DFT results

- rhombohedral Al4BAs5 (R3m): revPBE0 calculated smallest direct gap 1.808 eV
- hexagonal ordered CdS0.5Se0.5 (P6_3mc): GW (G₀W₀@HSE06) calculated smallest direct gap 2.002 eV
- chalcopyrite BeSiAs2 (I-42d): hybrid DFT (HSE06) calculated smallest direct gap 1.698 eV
- cubic BaSi2: hybrid DFT (HSE06) calculated smallest direct gap 0.384 eV [expt.: BaSi2 (Pnma): smallest direct gap 1.39 eV (film, 500 nm, 295 K, direct absorption edge from photocurrent spectrum)]